Formula  Space group  Case  experiment  Functional  Remark  Result
La4PtBr5  P-1  -  -  HSE06 hybrid DFT  -  computed VBM–CBM gap 0.4 eV
orthorhombic CsFeLuS3  Cmcm, no. 63  -  -  r2SCAN+rVV10  -  Fe–S nearest-neighbor distance 2.30 Å; Lu–S nearest-neighbor distance 2.68 Å; Cs–S nearest-neighbor distance 3.49 Å
monoclinic GeSe4Tl4  C2/c, no. 15  -  -  r2SCAN+rVV10  -  Ge-site Vzz 1.50 ×10²¹ V/m²; asymmetry parameter η of the Ge EFG tensor 0.54; abs(CQ) for Ge 7.12 MHz; highest ν_NQR(Ge) 1.16 MHz
monoclinic Ir4Ta3V  P2/m, no. 10  -  -  r2SCAN meta-GGA  -  Drude plasma energy ħΩ_p 5.89 eV; rms Fermi velocity ⟨v_F²⟩^(1/2) 5.75 ×10⁵ m/s; bulk resistivity × electron mean free path 8.84 ×10⁻¹⁶ Ω m²; minimum unscreened plasma frequency 4.39 eV; ωp,max 6.72 eV; figure of merit ρλ along the optimal transport axis 6.48 ×10⁻¹⁶ Ω m²
rhombohedral Al2Bi2O7Sr  R32, no. 155  -  -  r2SCAN meta-GGA  -  modulus of rigidity (G) 24.2 GPa; Young's modulus E 64.0 GPa; Poisson's ratio 0.33; ρ 5.60 g/cc; bulk modulus of elasticity 59.8 GPa; elastic anisotropy index Aᵁ 0.74
triclinic AuPSe3Sn  P-1, no. 2  -  -  r2SCAN+rVV10 shifted to the HSE06 gap  -  n (λ = 589 nm, E at 51° to c) 3.77; n (λ = 589 nm, E at 37° to b) 4.17; principal refractive index at 589 nm (35° from a) 5.30
orthorhombic Ga9La3Zn2  Immm, no. 71  -  -  r2SCAN meta-GGA  -  44 component of the elastic stiffness tensor in Voigt notation 50.7 GPa; 55 component of the elastic stiffness tensor in Voigt notation 51.8 GPa; 66 component of the elastic stiffness tensor in Voigt notation 56.2 GPa
tetragonal NiRh3Ti8  P4/mmm, no. 123  -  -  r2SCAN meta-GGA  -  bulk elastic modulus 168 GPa
monoclinic C6H4N2Se  P2_1/c, no. 14  -  volume 12.63 Å³/atom (291 K, diffraction)  r2SCAN+rVV10  -  atomic volume 12 Å^3/atom
rhombohedral O8S2TcTl  R-3, no. 148  -  -  r2SCAN meta-GGA  -  effective mass of holes in the a–b plane 7.0 m_e; m*h,∥c 32 m_e
C12H19N3O2  P-1  -  -  r2SCAN+rVV10  -  modulus of rigidity (G) 7.3 GPa; Young's modulus E 18.1 GPa; Poisson's ratio 0.25; ρ 1.35 g/cc; bulk modulus of elasticity 11.0 GPa; elastic anisotropy index Aᵁ 1.9
monoclinic Sb3SnZn2  Cc, no. 9  recoil-free γ-ray resonance absorption by tin-119  -  r2SCAN+rVV10  -  Sn Mössbauer isomer shift with respect to CaSnO3 or SnO2 2.00 mm/s; tin quadrupole splitting Δ 0.29 mm/s; Sn-site Vzz -3.02 ×10²¹ V/m²; asymmetry parameter η of the Sn EFG tensor 0.95
Sc3Mg3PtSi2  P-62m  -  -  r2SCAN meta-GGA  metallic, and in good metals electrons carry most of the heat  Pugh ratio (K/G) 1.53; longitudinal sound velocity vL 6.11 km s⁻¹; speed of sound (transverse waves) 3.61 km s⁻¹; mean sound speed 4.00 km s⁻¹; Debye temperature (ΘD) 447 K; minimum lattice contribution to the thermal conductivity 1.0 W/m-K
rhombohedral AgPd3Te6  R3, no. 146  -  -  r2SCAN+rVV10  -  total DOS at the Fermi energy calculated with SOC 0.48 per eV per atom
monoclinic AlAu2Cu6  C2/m, no. 12  -  -  r2SCAN meta-GGA  -  mean net atomic charge of Cu from Bader analysis 0.01 e; mean net atomic charge of Au from Bader analysis -0.93 e; mean net atomic charge of Al from Bader analysis 1.80 e
tetragonal Ag2AlMg  P4/mmm, no. 123  -  -  r2SCAN meta-GGA  -  number of 4d electrons per silver atom in filled states 9.8; EF-referenced center of mass of the occupied Ag 4d partial DOS -5.93 eV; number of 3p electrons per aluminum atom in filled states 2.9; EF-referenced center of mass of the occupied Al 3p partial DOS -3.62 eV